Calculated properties

ZnSr₂I₆ [P-1] by r2SCAN meta-GGA -> formation energy per atom -1.5 eV atom⁻¹
vanadium(III) oxyhydroxide [Pmn2₁] by r2SCAN meta-GGA -> formation energy per atom -2.0 eV atom⁻¹
cobalt monohydride [P6₃/mmc] by r2SCAN meta-GGA -> formation energy per atom 0.1 eV atom⁻¹
AuCr2SbO4 [R-3m] by r2SCAN+U+rVV10 -> formation energy per atom -1.6 eV atom⁻¹
GaSe [P42/ncm] by r2SCAN+rVV10 -> formation energy per atom -0.5 eV atom⁻¹; vs experimental value: GaSe (P-6m2): formation enthalpy -159 kJ/mol (298 K)
Cu₂Se₃ [P2₁/m] by HSE06+D3 -> formation energy per atom -0.1 eV atom⁻¹
platinum monoxide [Pnma] by r2SCAN meta-GGA -> formation energy per atom -0.5 eV atom⁻¹; vs experimental value: PtO (P42/mmc): formation enthalpy -71.2 kJ/mol, or -0.369 eV/atom (298 K)
RePaN₃ [Pnma] by r2SCAN meta-GGA -> formation energy per atom -1.0 eV atom⁻¹
Mo₂SrO₅ [C2/m] by r2SCAN meta-GGA -> formation energy per atom -2.4 eV atom⁻¹
LaBaSbO₅ [P2₁/c] by r2SCAN meta-GGA -> formation energy per atom -2.7 eV atom⁻¹
VNbCr₂LiO₈ [Cc] by r2SCAN+U -> formation energy per atom -2.5 eV atom⁻¹
PtAu2O5 [P2/m] by r2SCAN meta-GGA -> formation energy per atom -0.1 eV atom⁻¹